DFT results

crystal, space group, case, experiment, theory, V/N [Å3/atom]
InH2F, P4/mmm, -, -, r²SCAN, 15
B3 AlP, -, -, -, RPBE, 21
SrHg, Cmcm, -, SrHg (Pm-3m): volume = 30.16 Å³/atom (diffraction), MACE-MPA-0 (machine-learned potential), 35
SiC5, "P3m1, #156", -, -, optB88-vdW, 7
4H-SiC, -, (11-20) in-plane biaxial strain of +2%, unstrained SiC (R3m): volume = 10.33 Å³/atom (diffraction), GGA-PBE, 11
K3LiO2, "Pn-3m, #224", under 8 GPa pressure, -, PET-OMat-S (machine-learned potential), 17
ScVC2, "R-3m, #166", (10-10) in-plane biaxial strain of +1.2%, -, GGA-PBE, 11
Hf2Ti2CN3, "R3m, #160", (0001) in-plane biaxial strain of +2%, -, PET-OMat-S (machine-learned potential), 11